Calculated properties

formula	symmetry	case	theory	remark	result	measured
TaNb₃As₂P₂	Cm, No. 8	-2.4% uniaxial strain along [010], other dimensions held	PBE	-	lowest optical phonon at the zone centre (negative if imaginary) 127.0 cm⁻¹	-
PbSnPBi	R3m, No. 160	-	PBE	-	volume 35.0 Å³ per atom	-
PbSc2ZrO6	R32	at 16 GPa	PBEsol	-	volume 11.5 Å³ per atom	-
Pt₂Fe₃	Immm, No. 71	-	MACE-MPA-0 (machine-learned potential)	-	bulk modulus 206 GPa	-
MgGeN₂ (magnesium germanium nitride)	P3m1, No. 156	-	LAK	doubtful	hole mass (harmonic mean over directions) 0.737 m_e	-
BaPd2Sb2	P4/mmm	-	PET-OMat-S (machine-learned potential)	without LO-TO splitting	highest zone-center phonon 174 cm⁻¹	-
Ba₃HfTi₂O₉	Pmm2, No. 25	-0.8% uniaxial strain along [010]	r2SCAN	-	calculated band gap 2.60 eV	-
LaAlPAs	P3m1, No. 156	-	LDA	doubtful: the gap is so narrow that the bands may be crossed or inverted	calculated smallest direct gap 0.610 eV	-
WMoO₆	Pmma, No. 51	-	PBE	-	volume 14.4 Å³ per atom	-
TaNbMo2Ir4Si4	Pm	-1.6% biaxial strain in the (001) plane	PBEsol	-	density of states within about 0.4 eV of the Fermi level 0.527 states/eV per atom; spin polarisation near the Fermi level 1.46 %; largest spin moment on one atom 0.205 μB; energy relative to the unstrained cell 11.32 meV/atom; mean in-plane stress, positive in tension -7.766 GPa	-
TiSiC₂	P6₃mc, No. 186	-	PBEsol	doubtful	mean electronic relative permittivity 13.06; long-wavelength refractive index (mean over directions) 3.614	-
ZrSiS (zirconium silicon sulfide)	P4/nmm, No. 129	-	PBE	without LO-TO splitting	highest zone-center phonon 341 cm⁻¹	highest zone-centre phonon 347 cm⁻¹ (tetragonal PbFCl-type, single crystal, 300 K, Raman spectroscopy)